* PbCO3, (010) surface slab, around 8 angstroms thick, outermost oxygen swapped out for selenium: PW91 E_vac − E_CBM 3.26 eV
* 2H-SiC in P63mc: GGA-PBE average volume per atom 10.5 Å³ per atom; vs experiment: volume 10.34 Å³/atom (diffraction)
* monoclinic SnGeSi4N8 in Pm: GGA-PBEsol cell parameter a 7.895 Å, b 3.019 Å, lattice parameter c 7.924 Å, lattice angle β of the conventional cell 119.9 deg
* rhombohedral InVC2(11-20) surface in R3m, 8.5 Å thin film: LDA (remark: doubtful: it includes the strain energy of another functional's geometry) specific surface energy 1.83 J m⁻²
* tetragonal Sn2AsP in P4/mmm: GGA-PBEsol (remark: doubtful) density of states N(E) averaged over approximately EF ± 0.4 eV 0.342 states/eV per atom
* trigonal TaSiC2 in P3m1, neutral missing C atom (site 6 of 6), supercell of 36 atoms: LDA density of states N(E) averaged over approximately EF ± 0.4 eV 0.347 states/eV per atom
* orthorhombic Sn3MgO4 in Amm2, nanosheet, 1-layer: PBE+D3(BJ) average nearest-neighbor distance 2.111 Å, z_max − z_min of the atomic positions 2.407 Å, cell parameter a 3.892 Å, b 7.643 Å
* monoclinic HfPb2Si3N8 in C2: SCAN (remark: doubtful: it includes the strain energy of another functional's geometry) ΔE_mix vs. C2 Pb3Si3N8 and C2 Hf3Si3N8 -28.43 meV atom⁻¹
* orthorhombic Cd3SSeTe(010) surface in Imm2, 11.1 Å thin film: GGA-PBEsol E_vac − E_CBM 4.45 eV
* 2H-WTe2, nanosheet, 2 layers thick: HSE06@PBE E_vac − E_CBM 3.31 eV
* monoclinic WSSe in C2/m, nanosheet, 2 layers thick: GLLB-SC calculated smallest direct gap 2.011 eV; vs experiment: WSSe (alloy, P63/mmc): optical gap 1.77 eV (1 layer, micro-photoluminescence peak)
* rhombohedral Cd3Zn2S3Se2 in R3m: r²SCAN+D3(BJ) hole effective mass (harmonic mean over directions) 0.416 mₑ
* Ti2CSn MAX phase in P63/mmc: LAK density of states N(E) averaged over approximately EF ± 0.4 eV 0.422 states/eV per atom
* hexagonal HfAl(11-20) surface in P-6m2, 10.7 Å thin film: r²SCAN+D3(BJ)-ATM specific surface energy 1.63 J m⁻²
* rhombohedral Al4C3 in R-3m, neutral missing C atom (5-fold site), 28-site supercell, μ_C at the C-rich limit: PET-OMat-S (machine-learned potential) defect formation enthalpy ΔHf 2.04 eV
* 4H-PbI2 in P63mc, sheet, 1 layer: GLLB-SC conduction-band effective mass 0.30 mₑ
* tetragonal Zn5S3Se2 in I-4m2, Ga substituting for Zn (next to 4 S), sublattice concentration 1/25: r²SCAN cell parameter a 3.905 Å, lattice parameter c 27.53 Å, ⟨d⟩ from the doped site to its 4 NNs 2.457 Å, atomic volume change ΔΩ/Ω0 0.984 %
* tetragonal HfZr3Si4S4 in I4mm, N substituting for S (next to 5 Zr), sublattice concentration 1/8: LDA (remark: doubtful: it includes the strain energy of another functional's geometry) substitutional energy 1.59 eV
* monoclinic AlGa5As6 in Cm: GGA-PBE longitudinal sound speed in the polycrystalline material 4.945 km s⁻¹, transverse wave speed cT in a polycrystalline solid 2.887 km s⁻¹, θD from elastic constants 330.9 K
* cubic Al4As3P in P-43m: GGA-PBE average volume per atom 22.8 Å³ per atom
* monoclinic Li4Pt3Pd3B2 in P21: GGA-PBEsol density of states N(E) averaged over approximately EF ± 0.4 eV 0.320 states/eV per atom
* monoclinic Cr3S4(001) surface in C2/m, 5.2 Å thin film: GGA-PBE (remark: not the ground state; doubtful: it includes the strain energy of another functional's geometry) specific surface energy 1.31 J m⁻²
* BeCo in Pm-3m: PW91 magnetic moment per atom 0.10 μB/atom
* monoclinic TaVO5 in P21/m, N substituting for O (site 2 of 5), 10% N substitution: HSE calculated energy separation between the highest filled and lowest empty states 0.000 eV, net spin magnetic moment per cell 0.997 μB, largest atomic spin magnetic moment 0.524 μB
* orthorhombic WMo3Se8 in Pmm2: GFN1-xTB (tight binding) calculated energy band gap 1.11 eV
* tetragonal ScZr2C3(001) surface in I4/mmm, 13.8 Å thin film: LDA specific surface energy 2.03 J m⁻²
* rhombohedral CuAgTi3TeP6O24 in R3: MACE-MPA-0 (machine-learned potential) (remark: doubtful: the cell and its end members may not have kept one structure) ΔE_mix vs. R3 Cu2Ti3TeP6O24 and R3 Ag2Ti3TeP6O24 2.292 meV atom⁻¹
* rhombohedral GaAlO3(11-20) surface in R3c, 7.3 Å thin film: GGA-PBEsol ionisation energy 7.08 eV
* orthorhombic ZrTa2C3 in Pmmm, neutral missing C atom (site 1 of 4), 24-atom supercell, referenced to the pure elements: PET-OMAD-S (machine-learned potential) defect formation enthalpy ΔHf 1.01 eV
* trigonal PtCu5(10-10) surface in P-3m1, 6.8 Å thin film: GGA-PBE density of states N(E) averaged over approximately EF ± 0.2 eV 0.397 states/eV per atom
* orthorhombic SiGe in Iba2: GGA-PBEsol (remark: doubtful) density of states N(E) averaged over approximately EF ± 0.2 eV 0.148 states/eV per atom
* rhombohedral In2AlGaS6 in R3: GGA-PBEsol calculated maximum bandgap in the neighbourhood of the Fermi energy 0.903 eV, calculated energy separation between the highest filled and lowest empty states 0.903 eV